We ran DFT (PBEsol) on F6 Li1 Rb1 Rh1(11$\bar{2}$0) (P312) (t$_{film}$ = 5.3 Å) and found that its electron affinity (EA) is 6.8 eV. We ran DFT (PBEsol) on Y1 Zn3 (Pnma) and found that its ΔH$_f$ is -0.4 eV atom⁻¹. As measured, it has a formation enthalpy of -158.2 kJ/mol (powder, 298 K, zinc vapour pressure by dew point). When a (100)-oriented film of Ta4 W1 (approx. thickness: 7 Å, orientation: {210} (parent cubic basis), substitution: V for outermost Ta) is calculated with HSE06 hybrid DFT, the E$_{vac}$ − E$_F$ is 4.1 eV. We ran DFT (PBEsol) on an iridium dopant on a germanium site (IrGe) in argutite (germanium(IV) oxide) (on 1 of 8 sublattice sites) and found that its substitutional energy is 3.2 eV. When an isolated sheet of CdI2-type hafnium(IV) selenide (number of layers: 1) is calculated with r²SCAN+D3(BJ), the electron affinity (EA) is 4.9 eV. We ran r2SCAN meta-GGA on a neutral chromium antisite on the titanium site ($\mathrm{Cr_{Ti}}$) in Cr1 Ti1 V2 (P4/mmm) (simulation box of 32 atoms) and found that its mean outward relaxation of the nearest neighbours around the defect is -0.057 Å and its largest displacement of a host atom is 0.109 Å. When a (010) film of Mg2BN2Br (about 10 Å thick) is calculated with HSE06 hybrid DFT, the ionization energy is 6.0 eV. When Ca2 Cu3 (P$\bar{3}$m1) is calculated with PET-MAD-S 1.6 (machine-learned potential), the ΔH$_f$ is -0.1 eV atom⁻¹. We ran HSE06 hybrid DFT on MgWO$_4$ (magnesium wolframate) (I4$_1$/a) (remark: doubtful) and found that its reciprocal of the direction-averaged inverse hole effective mass is 1.713 m₀. When In1 Ni1 Y1(10$\bar{1}$0) (P$\bar{6}$2m) (t$_{film}$ = 12.7 Å) is calculated with HSE06 hybrid DFT, the theoretical electronic band gap is 0.0 eV. When Cs2KAu3C6 (C2/m) is calculated with GAM, the reciprocal of the direction-averaged inverse hole effective mass is 0.812 m₀ and the mixing enthalpy with respect to P4/mmm CsAuC$_2$ and P4/mmm KAuC$_2$ is 9.843 meV atom⁻¹. We ran HISS on Ag1 Ir2 Mg6 (P$\bar{3}$m1) and found that its theoretical electronic band gap is 0.0 eV. When Al3 Cu2 Pt1 Zr3 (P31m) is calculated with HISS, the electronic density of states near the Fermi level (within about 0.4 eV) is 0.365 states/eV per atom. We ran HSE06 hybrid DFT on Ni2 Ru1 Si4 W2(11$\bar{2}$0) (P3m1) (t$_{film}$ = 7.8 Å) and found that its theoretical electronic band gap is 0.0 eV. We ran r2SCAN meta-GGA on Al1 Au1 Sr1 (Pnma) and found that its electronic density of states near the Fermi level (within about 0.4 eV) is 0.434 states/eV per atom. When an arsenic dopant on a selenium site (AsSe) (site 2 of 4) in Hf4 S6 Se4 Zr1 (P3m1) (on 1 of 12 sublattice sites) is calculated with r²SCAN+D3(BJ)-ATM, the theoretical energy gap between occupied and unoccupied states is 0.000 eV.